Computed values

Within G₀W₀@r2SCAN, Li2BaSnS4 (I-42m) (start: r²SCAN) is found to have a least direct gap by G0W0 from r2SCAN of 4.33 eV and an excess of the least direct gap over the band gap by G0W0 from r2SCAN of 0.00 eV. When Li2BaSnS4 (I-42m) is measured, the band gap is 3.07 eV (tetragonal). tetragonal Rb$_{2}$CdGeSe$_{4}$ (No. 121) (start: r²SCAN) was studied in G₀W₀@r2SCAN, where its least direct gap by G0W0 from r2SCAN equals 3.59 eV and its excess of the least direct gap over the band gap by G0W0 from r2SCAN equals 0.07 eV. tetragonal BaAl$_{2}$Te$_{4}$ (No. 125) (start: r²SCAN) was studied in G₀W₀@r2SCAN, where its least direct gap by G0W0 from r2SCAN equals 2.97 eV and its excess of the least direct gap over the band gap by G0W0 from r2SCAN equals 0.00 eV. Within G₀W₀@r2SCAN, rock-salt CaO (No. 225) (start: r²SCAN) is found to have a least direct gap by G0W0 from r2SCAN of 6.90 eV and an excess of the least direct gap over the band gap by G0W0 from r2SCAN of 0.45 eV. In experiments on it, the smallest direct gap is 7.08 eV (assigned to Γ though others put the least direct gap at X, at an unstated temperature). AlGeO3 (P-31m) (start: r²SCAN) was studied in G₀W₀@r2SCAN, where its least direct gap by G0W0 from r2SCAN equals 6.24 eV and its excess of the least direct gap over the band gap by G0W0 from r2SCAN equals 0.00 eV. Within G₀W₀@r2SCAN, triclinic NbS$_{3}$ (start: r²SCAN) is found to have a least direct gap by G0W0 from r2SCAN of 1.37 eV and an excess of the least direct gap over the band gap by G0W0 from r2SCAN of 0.26 eV. Experimentally, NbS3 (type II, P21/m) has a band gap of 0.38 eV (Peierls (CDW) gap 2Δ, below the Peierls transition, resistivity). Within G₀W₀@r2SCAN, Sr2MgTeO6 (C2/m) (start: r²SCAN) is found to have a least direct gap by G0W0 from r2SCAN of 5.60 eV and an excess of the least direct gap over the band gap by G0W0 from r2SCAN of 0.00 eV. orthorhombic Y2TiO5 (Pnma) (start: r²SCAN) was studied in G₀W₀@r2SCAN, where its least direct gap by G0W0 from r2SCAN equals 5.96 eV and its excess of the least direct gap over the band gap by G0W0 from r2SCAN equals 0.18 eV. Within G₀W₀@r2SCAN, monoclinic SmZrF$_{7}$ (No. 4) (remark: 4f levels left out) is found to have a least direct gap by G0W0 from r2SCAN of 11.03 eV and an excess of the least direct gap over the band gap by G0W0 from r2SCAN of 0.04 eV. Within G₀W₀@r2SCAN, TlSe-type TlInSe$_{2}$ (start: r²SCAN) is found to have a least direct gap by G0W0 from r2SCAN of 1.55 eV and an excess of the least direct gap over the band gap by G0W0 from r2SCAN of 0.00 eV. As measured, TlInSe2 (I4/mcm) has a smallest direct gap of 1.36 eV (TlSe type, single crystal, forbidden direct transition, extrapolated to zero pressure, optical absorption). corundum-type In$_{2}$O$_{3}$ (start: r²SCAN) was studied in G₀W₀@r2SCAN, where its least direct gap by G0W0 from r2SCAN equals 3.12 eV and its excess of the least direct gap over the band gap by G0W0 from r2SCAN equals 0.04 eV. When In2O3 (cubic bixbyite, Ia-3) is measured, the band gap is 2.9 eV. Within G₀W₀@r2SCAN, trigonal Bi$_{4}$SiSe$_{7}$ (No. 164) (start: r²SCAN) is found to have a least direct gap by G0W0 from r2SCAN of 0.84 eV and an excess of the least direct gap over the band gap by G0W0 from r2SCAN of 0.00 eV. Within G₀W₀@r2SCAN, MgZnTeSe (P3m1) (start: r²SCAN) is found to have a least direct gap by G0W0 from r2SCAN of 3.02 eV and an excess of the least direct gap over the band gap by G0W0 from r2SCAN of 0.00 eV. tetragonal ordered Mg$_{0.25}$Zn$_{0.75}$Se (No. 121) (start: r²SCAN) was studied in G₀W₀@r2SCAN, where its least direct gap by G0W0 from r2SCAN equals 3.20 eV and its excess of the least direct gap over the band gap by G0W0 from r2SCAN equals 0.00 eV. Within G₀W₀@r2SCAN, 2H-SiC (P63mc) (start: r²SCAN) is found to have a least direct gap by G0W0 from r2SCAN of 5.40 eV and an excess of the least direct gap over the band gap by G0W0 from r2SCAN of 1.89 eV. Measurements on SiC (cubic, F-43m) find a smallest direct gap of 6.0 eV (300 K). tetragonal Ca$_{12}$Al$_{14}$O$_{33}$ (No. 82) (start: r²SCAN) was studied in G₀W₀@r2SCAN, where its least direct gap by G0W0 from r2SCAN equals 4.02 eV and its excess of the least direct gap over the band gap by G0W0 from r2SCAN equals 0.00 eV. Measurements on Ca12Al14O33 (I-43d) find a band gap of 6.5 eV (undoped insulator, to cage conduction band). perovskite CaSnO$_{3}$ (start: r²SCAN) was studied in G₀W₀@r2SCAN, where its least direct gap by G0W0 from r2SCAN equals 4.88 eV and its excess of the least direct gap over the band gap by G0W0 from r2SCAN equals 0.11 eV. trigonal Nd$_{2}$TeS$_{2}$ (No. 164) (start: r²SCAN) was studied in G₀W₀@r2SCAN (remark: 4f levels left out), where its least direct gap by G0W0 from r2SCAN equals 3.34 eV and its excess of the least direct gap over the band gap by G0W0 from r2SCAN equals 0.43 eV. Within G₀W₀@r2SCAN, beta-MgMoO$_{4}$ (start: r²SCAN) is found to have a least direct gap by G0W0 from r2SCAN of 6.55 eV and an excess of the least direct gap over the band gap by G0W0 from r2SCAN of 0.04 eV. In experiments on it, the optical gap is 4.97 eV (the energy at which the edge's Urbach tails converge, from 100 to 500 K, by optical absorption, on a single crystal). orthorhombic Ca$_{3}$AlAs$_{3}$ (No. 62) (start: r²SCAN) was studied in G₀W₀@r2SCAN, where its least direct gap by G0W0 from r2SCAN equals 1.77 eV and its excess of the least direct gap over the band gap by G0W0 from r2SCAN equals 0.00 eV. orthorhombic ordered GeSe$_{0.75}$S$_{0.25}$ (No. 31) (start: r²SCAN) was studied in G₀W₀@r2SCAN, where its least direct gap by G0W0 from r2SCAN equals 1.16 eV and its excess of the least direct gap over the band gap by G0W0 from r2SCAN equals 0.00 eV. cubic AlN (No. 216) (start: r²SCAN) was studied in G₀W₀@r2SCAN, where its least direct gap by G0W0 from r2SCAN equals 6.30 eV and its excess of the least direct gap over the band gap by G0W0 from r2SCAN equals 0.95 eV. Measurements on AlN (F-43m) find a smallest direct gap of 5.93 eV (film, spectroscopic ellipsometry). Within G₀W₀@r2SCAN, orthorhombic CsTbMgTe$_{3}$ (No. 63) (start: r²SCAN) (remark: 4f levels left out) is found to have a least direct gap by G0W0 from r2SCAN of 3.32 eV and an excess of the least direct gap over the band gap by G0W0 from r2SCAN of 0.08 eV. realgar (As$_{4}$S$_{4}$) (No. 14) (start: r²SCAN) was studied in G₀W₀@r2SCAN, where its least direct gap by G0W0 from r2SCAN equals 3.09 eV and its excess of the least direct gap over the band gap by G0W0 from r2SCAN equals 0.13 eV.